Computed values

PBE predicts that CaB6 (space group Pm-3m) has a B_0 of 150 GPa. Experimentally, CaB6 (Pm-3m) has a bulk modulus of 170 GPa (powder, synchrotron XRD in a diamond anvil cell at room temperature).